Computed values

LaYSeTe (R3m) / DFT-HSE06 / volume: 28.5 A^3/atom
Ga4InMgO8 (F-43m) / HSE12s / volume: 10.9 A^3/atom
VP (Pnma) / DFT-r2SCAN / volume: 13.3 A^3/atom; vs experimental value: VP (P63/mmc): volume 13.62 Å³/atom (diffraction)
Cu2CrS4 (I-42m) / DFT (LDA) / volume: 17.7 A^3/atom
CdLiRbF6 (P312) / DFT-r2SCAN / volume: 16.9 A^3/atom
Al2P (C2/m) / BEEF-vdW / volume: 16.9 A^3/atom
GeSi5C5Sn (P3m1), (0001)-plane biaxial strain: +0.8% / PET-MAD-S 1.6 (machine-learned potential) / volume: 12.8 A^3/atom
Al2B3N5 (I-4m2) / DFT-HSE06 / volume: 7.5 A^3/atom
Sc2AuIn (P4/mmm) / SCAN / volume: 20.6 A^3/atom
Cr2Ti3 (R-3m) / HISS / volume: 14.4 A^3/atom
GaHf2Sb3 (P-4m2) / WC / volume: 21.6 A^3/atom
PtBa2Se (P4/mmm) / TM / volume: 34.0 A^3/atom
SnSc2Se4 (C2/m) / DFT-PBEsol / volume: 25.7 A^3/atom
ZrTiAu8 (P4/m) / DFT-HSE06 / volume: 17.4 A^3/atom
InZnTi4P2 (P-6m2) / SOGGA / volume: 16.7 A^3/atom
beta-Mo2HfO8, (001)-plane biaxial strain: -1% / PET-OMAD-S (machine-learned potential) / volume: 12.6 A^3/atom